Simulation summary

Q: What does PET-OMat-S (machine-learned potential) give for CdS2Se2Zn3 in Fmm2, no. 42?
A: The energy of formation is -0.7 eV per atom.

Q: What does PET-OMat-S (machine-learned potential) give for Sb on the Bi site (Sb_Bi) (site 1 of 2) in Bi3Se4 in R-3m, no. 166 (1 in 12) (remark: doubtful: it includes the strain energy of another functional's geometry)?
A: The substitution energy is 0.3 eV.

Q: What does LDA give for beta-N4Si3 (0001) (7.3 Å film)?
A: The ionization potential is 6.0 eV.

Q: What does PET-OMAD-S (machine-learned potential) give for C3GeSi4 in P-43m, no. 215?
A: The bulk modulus is 159 GPa.

Task: estimate the PBE result for O substituting for N (site 2 of 6) in In2Ga3AlN6 in P3m1 (1 in 18) (remark: doubtful).
Answer: substitution energy -1.8 eV

Q: What does MACE-MPA-0 (machine-learned potential) give for La2AlGaO6 in C2/m?
A: The shear modulus (Hill average) is 60.65 GPa, the Young's modulus (Hill average) is 163.4 GPa, the highest zone-centre vibration of the computed cell is 686.9 cm⁻¹, the energy of mixing from LaGaO3 and LaAlO3 in the Imma structure is 3.351 meV/atom, the Poisson's ratio (Hill average) is 0.347 and the longitudinal speed of sound in a polycrystal is 6.216 km/s.

Q: What does PBEsol give for PW (110) in I4_1md, no. 109 (6.8 Å film)?
A: The work function is 4.5 eV.

Task: estimate the PBE result for ordered Sn0.5Ge0.5O2 (010) in Cmmm, no. 65 (13.3 Å film).
Answer: electron affinity 6.6 eV

Task: estimate the SevenNet-l3i5 (machine-learned potential) result for AlB4Lu in Cmmm, no. 65.
Answer: energy of formation -0.5 eV per atom

Task: estimate the LDA result for the (11-20) surface of ilmenite-type MgSnO3 in R-3 (7.9 Å film).
Answer: mean distance to the nearest neighbour 1.990 Å, distance between the film's outermost nuclei 7.254 Å and shortest distance between two atoms 1.900 Å

Q: What does WC give for Cd on the In site (Cd_In) (site 2 of 2) in InN3ScY in C2/m, no. 12 (25% Cd)?
A: The theoretical widest gap near the Fermi level is 1.197 eV and the theoretical gap between filled and empty levels is 0.000 eV.

Q: What does PBE give for sphalerite TeZn (110) (10.9 Å film)?
A: The ionization potential is 5.2 eV.
In experiments on it, the ionisation energy is 5.76 eV ((110) face).

Q: What does r²SCAN give for alpha-Li3Sb (remark: doubtful: it includes the strain energy of another functional's geometry)?
A: The energy of formation is -0.8 eV per atom.

Task: estimate the PBEsol result for a (010) film of Ga2Se3 (about 12 Å thick).
Answer: theoretical band gap 1.2 eV

Q: What does optB88-vdW give for a free-standing 2D crystal of S2Ta in R-3m, no. 166 (4 layers)?
A: The work function is 5.2 eV.
As measured, S2Ta (P63/mmc) has a work function of 5.6 eV.

Q: What does SCAN give for a slab model of the (10-10) surface of Al6C3S2Se (about 10 Å thick ({11-20} on the underlying hexagonal axes), with In for the outermost Al)?
A: The ionization potential is 4.7 eV.

Task: estimate the PBE result for AlBiNiPd (100) in Pmn2_1, no. 31 (8.3 Å film).
Answer: theoretical band gap 0.0 eV

Q: What does PET-OMat-S+D3(BJ) (machine-learned potential) give for K4SnI6 in Pbam?
A: The shear modulus (Hill average) is 6.63 GPa, the Young's modulus (Hill average) is 17.04 GPa, the highest zone-centre vibration of the computed cell is 144.3 cm⁻¹, the Poisson's ratio (Hill average) is 0.285, the longitudinal speed of sound in a polycrystal is 2.377 km/s and the transverse speed of sound in a polycrystal is 1.303 km/s.

Task: estimate the r²SCAN result for Hf substituting for Pt in a sheet of PtSe2 (1 in 12).
Answer: lattice constant a 3.692 Å, height between the outermost atoms 2.938 Å, mean distance from the doped site to its 6 nearest neighbours 2.678 Å and change in area per atom -0.654 %

Task: estimate the SevenNet-0 (machine-learned potential) result for B1 IK (001) (17.5 Å film).
Answer: surface energy 0.1 J/m²
As measured, it has a surface energy of 0.139 J/m² ((001) face, extrapolated to 0 K, cleavage or contact angle).

Q: What does PBEsol give for Ti on the vanadium site (Ti_V) in CuLi2S4V in P-42m, no. 111 (1 in 4) (remark: doubtful)?
A: The net spin moment of the cell is 0.464 μB and the largest spin moment on one atom is 0.062 μB.

Q: What does PET-OMat-S (machine-learned potential) give for AsGaIn3P3 in P1, no. 1?
A: The volume is 26 Å³ per atom.

Q: What does PBE+D3 give for antifluorite Na2S (111) (11.3 Å film)?
A: The ionization potential is 3.7 eV.

Q: What does LDA give for Al2CoPt (110) in P4/mmm, no. 123 (6.4 Å film) (remark: doubtful)?
A: The work function is 5.0 eV.

Q: What does PET-OMat-S (machine-learned potential) give for Cd3Se2Te2Zn (010) in Cm, no. 8 (8.9 Å film)?
A: The surface energy is 0.2 J/m².

Task: estimate the HSE06@PBE result for a free-standing 2D crystal of β-GaSe (3 layers).
Answer: ionization potential 5.7 eV
In the lab, GaSe (P-6m2) shows an ionisation energy of 5.4 eV (ultraviolet photoemission in ultrahigh vacuum).

Task: estimate the PBE result for a neutral Ag vacancy defect (Vac_Ag) (site 2 of 2) in AgLi in P3m1, no. 156 (36-atom cell).
Answer: density of states within about 0.4 eV of the Fermi level 0.345 states/eV per atom

Task: estimate the LDA result for Al substituting for Si in GeSi2O6 in C2 (25% Al).
Answer: net spin moment of the cell 1 μB and largest spin moment on one atom 0.151 μB

Task: estimate the PBEsol result for ordered Cs0.5Rb0.5Cl in P4/mmm, no. 123.
Answer: lattice constant a 4.760 Å and lattice constant c 6.731 Å

Q: What does LDA give for LaSbTe (100) in P4/nmm, no. 129 (11.1 Å film) (remark: doubtful: it includes the strain energy of another functional's geometry)?
A: The surface energy is 1.0 J/m².

Q: What does rev-vdW-DF2 give for a neutral native Sb interstitial (Sb_i) in BiGeSbTe4 in R3m, no. 160 (28-atom cell, from the pure elements)?
A: The defect formation energy is 2.4 eV.

Task: estimate the SevenNet-l3i5 (machine-learned potential) result for CaGeSr in Pnma, no. 62.
Answer: volume 31 Å³ per atom
As measured, CaGeSr (Pnma) has a volume of 30.77 Å³/atom (diffraction).